First-principles data

crystal & symmetry & method & magnetic moment [μB per atom] & expt. \\
\hline
Sr$_{2}$TiSiN$_{4}$ & I$\bar{4}$ & DFT-HSE06 & 0.00 & - \\
CdSb$_{2}$O$_{6}$ & P$\bar{3}$1m & DFT-r2SCAN & 0.00 & - \\
Li2CoBr2Cl2 & Imma & r2SCAN+rVV10 & 0.00 & - \\
ScMgNiSb2 & R3m & DFT-r2SCAN & 0.00 & - \\
U$_{2}$O$_{3}$ & P$\bar{3}$m1 & r2SCAN+U & 0.00 & - \\
HgZr$_{5}$Se$_{4}$ & R3m & DFT-r2SCAN & 0.00 & - \\
PbCuF$_{4}$ & R$\bar{3}$ & DFT-PBE & 0.17 & - \\
CeSiO4 & I41/amd & r2SCAN+U & 0.00 & - \\
BaCo$_{2}$Sb$_{2}$ & I4/mmm & r2SCAN+rVV10 & 0.41 & - \\
LiBi$_{2}$OsO$_{6}$ & P2$_{1}$/c & DFT-r2SCAN & 0.00 & - \\
Cs$_{2}$Au$_{2}$SnS$_{4}$ & Fddd & DFT-r2SCAN & 0.00 & - \\
CuAu$_{2}$RhO$_{4}$ & R$\bar{3}$m & DFT-r2SCAN & 0.00 & - \\
Ni2In-type MnPtGa & - & DFT-r2SCAN & 1.36 & saturation moment per atom 1.05 μB (Ni2In type, powder, magnetometry) \\
BaSi$_{3}$P$_{2}$S$_{4}$ & C2 & r2SCAN+rVV10 & 0.00 & - \\
Hf2SiS6 & P-31m & r2SCAN+D4 & 0.00 & - \\
Rb$_{3}$FeO$_{4}$ & Imm2 & r2SCAN+U & 0.38 & - \\
MnO & P4$_{2}$/mnm & DFT-r2SCAN & 0.00 & - \\
Ra$_{3}$FeIrO$_{7}$ & I4mm & r2SCAN+U & 0.00 & - \\
Tl$_{3}$CuMn$_{2}$S$_{4}$ & Cm & DFT-r2SCAN & 0.00 & - \\
Na$_{7}$Fe$_{2}$O$_{2}$Cl$_{9}$ & Immm & r2SCAN+U+rVV10 & 0.00 & - \\
YFe$_{4}$Ge$_{2}$ & P4$_{2}$/mnm & DFT-r2SCAN & 1.41 & - \\
CaGaN & P4/nmm & DFT-PBE & 0.00 & - \\
Ti2Rh4AlGe & P4/nmm & DFT-r2SCAN & 0.00 & - \\
CsIn$_{3}$As$_{2}$Te$_{2}$ & I$\bar{4}$m2 & r2SCAN+rVV10 & 0.00 & - \\